Computed values

With rigid-ion Morse (force field), we obtain for Sn2GeSiO8 [Pm] (-1.5% biaxial strain in the (001) plane) a volume of 10 Å³ per atom. With SevenNet-l3i5 (machine-learned potential), we obtain for rock-salt TiN [Fm-3m] (+2% uniaxial strain along [001]) a volume of 10 Å³ per atom. In the lab, unstrained TiN (Fm-3m) shows a volume of 9.51 Å³/atom (diffraction). Calculations on CdZn4SSe4 [R3m] (-0.75% uniaxial strain parallel to [0001]) with Stillinger-Weber (force field) yield a volume of 23 Å³ per atom. With MACE-MPA-0 (machine-learned potential), we obtain for WNb2Mo3Co7 [R3m] a volume of 13 Å³ per atom. With DFT (PBE), we obtain for Sb2GaP3 [P-6m2] a volume of 26 Å³ per atom. With PET-OMAD-S (machine-learned potential), we obtain for ZnSiN2 [R3m] a volume of 10 Å³ per atom. With DFT (PBEsol), we obtain for SnGe [Pmma] a volume of 29 Å³ per atom. Calculations on InAgO [P4/mmm] with DFT (PBEsol) yield a volume of 17 Å³ per atom. With rev-vdW-DF2, we obtain for W3VS5Se3 [P3m1] ((0001) in-plane biaxial strain of +3%) a volume of 20 Å³ per atom. With PET-OMAD-S (machine-learned potential), we obtain for In5AlSb6 [P3m1] a volume of 34 Å³ per atom. With PET-OMAD-S+D3(BJ) (machine-learned potential), we obtain for MgZnSnSe4 [I-4] a volume of 25 Å³ per atom. Calculations on CSi3 [P-4m2] with PET-OMAD-S (machine-learned potential) yield a volume of 15 Å³ per atom. With SevenNet-l3i5 (machine-learned potential), we obtain for zirconium titanate [P2_1/m] ((100) in-plane biaxial strain of -1.5%) a volume of 11 Å³ per atom. With SevenNet-l3i5 (machine-learned potential), we obtain for rutile HfO2 [P42/mnm] a volume of 13 Å³ per atom. Measurements on HfO2 (P21/c) find a volume of 11.53 Å³/atom (diffraction). With DFT (PBEsol), we obtain for TaNbC2 [P-6] ((0001) in-plane biaxial strain of +2.4%) (remark: doubtful: the cell isn't fully relaxed) a volume of 12 Å³ per atom. Calculations on Ba4TeSe3 [Pm-3m] with DFT (PBEsol) yield a volume of 37 Å³ per atom. Calculations on SnGe5Te6 [Pm] with DFT (PBEsol) yield a volume of 27 Å³ per atom. With r2SCAN meta-GGA, we obtain for Ga4NAs2Sb [Pmm2] a volume of 21 Å³ per atom. With r2SCAN meta-GGA, we obtain for GaAl2AsSb2 [Imm2] a volume of 27 Å³ per atom. Calculations on CrMnSb2 [P-3m1] with DFT (PBE) yield a volume of 20 Å³ per atom. With PBE+D3(BJ), we obtain for B4N3Sb [Imm2] a volume of 13 Å³ per atom. Calculations on Nb2AlNi [Pmm2] (at 8 GPa) with SevenNet-l3i5 (machine-learned potential) yield a volume of 15 Å³ per atom. With PBE+D3(BJ), we obtain for YVN2Br2 [R3m] (at 1.5 GPa) a volume of 17 Å³ per atom. Calculations on ideal β-cristobalite germanium dioxide [Fd-3m] with PBE+D2 yield a volume of 21 Å³ per atom. In experiments on GeO2 (P42/mnm), the volume is 9.21 Å³/atom (diffraction). Calculations on PbZn2PAs [P4mm] with PET-OMat-S (machine-learned potential) yield a volume of 24 Å³ per atom. Calculations on CoNiAs2 [P-3m1] (-2.4% uniaxial strain parallel to [11-20]) with PET-MAD-S 1.6 (machine-learned potential) yield a volume of 14 Å³ per atom. Calculations on silver with GFN1-xTB (tight binding) yield a volume of 19 Å³ per atom. When it is measured, the volume is 17.06 Å³/atom (diffraction). With r2SCAN meta-GGA, we obtain for In3AlSb4 [Cm] ((010) in-plane biaxial strain of +2%) a volume of 35 Å³ per atom. Calculations on RbYTe2 [P63/mmc] with r2SCAN meta-GGA yield a volume of 38 Å³ per atom. With DFT-LDA, we obtain for gallium nitride [P-6m2] (remark: doubtful: it relaxed to a cell whose proportions differ from the given one's by over 8%) a volume of 13 Å³ per atom. In the lab, GaN (P63mc) shows a volume of 11.52 Å³/atom (diffraction). Calculations on PbBr2 [P3m1] with DFT-LDA yield a volume of 33 Å³ per atom. As measured, PbBr2 (Pnma) has a volume of 30.32 Å³/atom (diffraction). Calculations on rorisite (CaFCl) [P4/nmm] with r2SCAN meta-GGA yield a volume of 17 Å³ per atom. Experimentally, it has a volume of 17.23 Å³/atom (diffraction).